Simulation summary

AlMg10As (Amm2, no. 38); MACE-MPA-0 (machine-learned potential); wavenumber of the lowest-lying optical phonon at the Brillouin zone centre (negative if imaginary): 35.35 cm^-1
GaIn2Te3 (P-3m1, no. 164); PET-OMAD-S (machine-learned potential); wavenumber of the lowest-lying optical phonon at the Brillouin zone centre (negative if imaginary): 61.64 cm^-1
LiNdOS (P4/nmm, no. 129); MACE-MPA-0 (machine-learned potential); wavenumber of the lowest-lying optical phonon at the Brillouin zone centre (negative if imaginary): 78.68 cm^-1
TaAl12 (Im-3); PET-OMat-S (machine-learned potential); wavenumber of the lowest-lying optical phonon at the Brillouin zone centre (negative if imaginary): 118.5 cm^-1
w-BN (P63mc); GGA-PBE; wavenumber of the lowest-lying optical phonon at the Brillouin zone centre (negative if imaginary): 474.3 cm^-1; one-third of the trace of the high-frequency dielectric tensor: 4.555; long-wavelength refractive index n∞ averaged over polarisation directions: 2.134; refractive index difference ne − no: 0.037; vs experimental value: BN (cubic, F-43m): electronic permittivity = 4.5 (300 K), refractive index = 2.12; BN (hexagonal layered (hBN), P63/mmc): size of the birefringence = 0.9 (single crystal, at 250 nm, optically negative, imaging spectroscopic ellipsometry)
Heusler VCo2Si; RPBE; wavenumber of the lowest-lying optical phonon at the Brillouin zone centre (negative if imaginary): 230.3 cm^-1
In2Ru (Fddd, no. 70); GGA-PBEsol; wavenumber of the lowest-lying optical phonon at the Brillouin zone centre (negative if imaginary): 42.27 cm^-1
Al3As2Sb (P3m1, no. 156), constrained to the Ga3As2Sb lattice; GGA-PBE; wavenumber of the lowest-lying optical phonon at the Brillouin zone centre (negative if imaginary): 53.63 cm^-1
Cd4CsP3 (R-3m, no. 166); PET-OMat-S (machine-learned potential); wavenumber of the lowest-lying optical phonon at the Brillouin zone centre (negative if imaginary): 35.83 cm^-1
glaserite-type NaK3Se2O8, under uniaxial strain of -1.5% in the [1-100] direction; r²SCAN; wavenumber of the lowest-lying optical phonon at the Brillouin zone centre (negative if imaginary): 38.59 cm^-1; one-third of the trace of the high-frequency dielectric tensor: 2.440; long-wavelength refractive index n∞ averaged over polarisation directions: 1.562
Al2LuYO6 (I-42m, no. 121); r²SCAN; wavenumber of the lowest-lying optical phonon at the Brillouin zone centre (negative if imaginary): -190.6 cm^-1
RuMoTi2 (P4/mmm, no. 123); GGA-PBEsol; wavenumber of the lowest-lying optical phonon at the Brillouin zone centre (negative if imaginary): 147.3 cm^-1
Ba2HgZnO4 (P4/mmm), +2% biaxial strain in the (001) plane, other dimensions held; GGA-PBE; wavenumber of the lowest-lying optical phonon at the Brillouin zone centre (negative if imaginary): 38.43 cm^-1
Ge2Si (C2/m, no. 12), at 4 GPa; GGA-PBE; wavenumber of the lowest-lying optical phonon at the Brillouin zone centre (negative if imaginary): 80.72 cm^-1
Hf4S7Se (P3m1, no. 156), (0001) biaxial strain, ε = -1.5%; PBE+D3(BJ); wavenumber of the lowest-lying optical phonon at the Brillouin zone centre (negative if imaginary): 59.53 cm^-1
Al3CuNiCo (P3m1, no. 156); MACE-MPA-0 (machine-learned potential); wavenumber of the lowest-lying optical phonon at the Brillouin zone centre (negative if imaginary): 114.8 cm^-1
hexagonal-diamond germanium, (0001) biaxial strain, ε = +1.2%; GGA-PBEsol; wavenumber of the lowest-lying optical phonon at the Brillouin zone centre (negative if imaginary): 50.73 cm^-1
anatase (titanium dioxide), relaxed from C2/c; GGA-PBEsol; wavenumber of the lowest-lying optical phonon at the Brillouin zone centre (negative if imaginary): 140.1 cm^-1; one-third of the trace of the high-frequency dielectric tensor: 6.716; long-wavelength refractive index n∞ averaged over polarisation directions: 2.591; refractive index difference ne − no: -0.113; vs experimental value: electronic permittivity = 6.25 (anatase, single crystal, from square of refractive index), refractive index = 2.5 (anatase), size of the birefringence = 0.073 (anatase, at 589 nm, uniaxial negative)
wurtzite GaAs (P63mc), -2% biaxial strain in the (10-10) plane; GFN1-xTB (tight binding); wavenumber of the lowest-lying optical phonon at the Brillouin zone centre (negative if imaginary): 42.30 cm^-1
Sc2LaBO6 (R32, no. 155); MACE-MPA-0 (machine-learned potential); wavenumber of the lowest-lying optical phonon at the Brillouin zone centre (negative if imaginary): -76.98 cm^-1
Ru4Sn3Si (R3); GGA-PBE; wavenumber of the lowest-lying optical phonon at the Brillouin zone centre (negative if imaginary): 97.03 cm^-1
SnGeO4 (Cmmm, no. 65); AM05; wavenumber of the lowest-lying optical phonon at the Brillouin zone centre (negative if imaginary): 58.35 cm^-1
Al2NP (R3m), +1.5% biaxial strain in the (0001) plane; CHGNet 0.3.0 (machine-learned potential) (remark: doubtful: it relaxed to a cell whose proportions differ from the given one's by over 8%); wavenumber of the lowest-lying optical phonon at the Brillouin zone centre (negative if imaginary): 109.6 cm^-1
Cd3S2Te (P3m1, no. 156), (0001) biaxial strain, ε = -2%; Stillinger-Weber (force field); wavenumber of the lowest-lying optical phonon at the Brillouin zone centre (negative if imaginary): 58.24 cm^-1
wurtzite-derived magnesium germanium nitride; GGA-PBEsol; wavenumber of the lowest-lying optical phonon at the Brillouin zone centre (negative if imaginary): 159.9 cm^-1; one-third of the trace of the high-frequency dielectric tensor: 4.994; long-wavelength refractive index n∞ averaged over polarisation directions: 2.235
CdI2-type hafnium disulfide, uniaxial [1-100] strain of +2%, laterally clamped; r²SCAN+D3(BJ)-ATM; wavenumber of the lowest-lying optical phonon at the Brillouin zone centre (negative if imaginary): 149.7 cm^-1; one-third of the trace of the high-frequency dielectric tensor: 7.200; long-wavelength refractive index n∞ averaged over polarisation directions: 2.683; vs experimental value: unstrained HfS2 (CdI2 type, P-3m1): electronic permittivity = 6.2 (in the basal plane, 298 K, infrared reflectance); unstrained HfS2 (P-3m1): refractive index = 2.49
tantalum disulfide, sheet; GGA-PBEsol; wavenumber of the lowest-lying optical phonon at the Brillouin zone centre (negative if imaginary): 226.6 cm^-1
Sr2ZrPbO6 (P4/mmm); SevenNet-l3i5 (machine-learned potential); wavenumber of the lowest-lying optical phonon at the Brillouin zone centre (negative if imaginary): -88.04 cm^-1
GaIn2As3 (Imm2, no. 44); PET-MAD-S 1.6 (machine-learned potential); wavenumber of the lowest-lying optical phonon at the Brillouin zone centre (negative if imaginary): 57.94 cm^-1
ZnHg3Se4 (P3m1, no. 156); PET-OMAD-S (machine-learned potential); wavenumber of the lowest-lying optical phonon at the Brillouin zone centre (negative if imaginary): 17.45 cm^-1
BaSrTi2O6 (P4mm), +2.4% uniaxial strain along [100], other dimensions held; GGA-PBE; wavenumber of the lowest-lying optical phonon at the Brillouin zone centre (negative if imaginary): -216.3 cm^-1
CuAu-ordered Ga2PAs; r²SCAN+D4; wavenumber of the lowest-lying optical phonon at the Brillouin zone centre (negative if imaginary): 110.1 cm^-1